Crystal & Symmetry & Theory & Result & experimental value \\
\hline
cubic Hf$_4$Si$_3$GeO$_{16}$ & P$\bar{4}$3m & MACE-MPA-0+D3(BJ) (machine-learned potential) & shear modulus (Hill average) 18.93 GPa; Young's modulus (Hill average) 53.55 GPa; highest zone-centre vibration of the computed cell 1020 cm⁻¹; energy of mixing from HfSiO4 and HfGeO4 in the F-43m structure 1.242 meV/atom; Poisson's ratio (Hill average) 0.415; longitudinal speed of sound in a polycrystal 6.295 km/s & - \\
rhombohedral MgSnAs$_2$ & R3m & SevenNet-l3i5 (machine-learned potential) & shear modulus (Hill average) 13.38 GPa; Young's modulus (Hill average) 36.36 GPa; elastic constant C11 66.37 GPa; elastic constant C12 38.39 GPa; elastic constant C13 28.02 GPa; elastic constant C33 64.30 GPa & - \\
InAs & - & PET-OMAD-S (machine-learned potential) & shear modulus (Hill average) 26.31 GPa; Young's modulus (Hill average) 67.93 GPa; elastic constant C11 76.66 GPa; elastic constant C12 43.00 GPa; elastic constant C44 35.49 GPa; Poisson's ratio (Hill average) 0.291 & shear modulus 30.5 GPa (isotropic average), Young's modulus 74 GPa, C11 84.4 GPa (cubic), C12 45 GPa, C44 39.6 GPa (cubic ZnS structure), Poisson's ratio 0.28 (polycrystal) \\
monoclinic Sb2SeSTe & Pm, No. 6 & PET-OMat-S+D3(BJ) (machine-learned potential) & shear modulus (Hill average) 18.37 GPa; Young's modulus (Hill average) 47.06 GPa; highest zone-centre vibration of the computed cell 228.5 cm⁻¹; energy of mixing from Sb2Se2Te and Sb2S2Te in the R3m structure 5.351 meV/atom; Poisson's ratio (Hill average) 0.281 & - \\
Li2Pd3Pt9Cd2 & Fmm2 & PET-OMat-S (machine-learned potential) & shear modulus (Hill average) 49.63 GPa; Young's modulus (Hill average) 135.5 GPa; highest zone-centre vibration of the computed cell 356.6 cm⁻¹; energy of mixing from LiPt6Cd and LiPd6Cd in the P4/mmm structure -5.166 meV/atom & - \\
monoclinic Ti$_4$HfRuC$_2$N$_4$ & C2 & MACE-MPA-0 (machine-learned potential) & shear modulus (Hill average) 142.5 GPa; Young's modulus (Hill average) 353.7 GPa; highest zone-centre vibration of the computed cell 617.6 cm⁻¹; energy of mixing from Ti2HfCN2 and Ti2RuCN2 in the Imm2 structure 8.462 meV/atom; Poisson's ratio (Hill average) 0.241; longitudinal speed of sound in a polycrystal 7.393 km/s & - \\
tetragonal MnCo$_3$ & P4/mmm & PET-OMat-S (machine-learned potential) & shear modulus (Hill average) 74.18 GPa; Young's modulus (Hill average) 190.8 GPa; elastic constant C11 194.6 GPa; elastic constant C12 128.6 GPa; elastic constant C13 125.1 GPa; elastic constant C33 189.7 GPa & - \\
orthorhombic SrPbO$_3$ & Imma & SevenNet-0 (machine-learned potential) & shear modulus (Hill average) 41.93 GPa; Young's modulus (Hill average) 110.6 GPa; highest zone-centre vibration of the computed cell 566.9 cm⁻¹; Poisson's ratio (Hill average) 0.319; longitudinal speed of sound in a polycrystal 4.632 km/s; transverse speed of sound in a polycrystal 2.388 km/s & - \\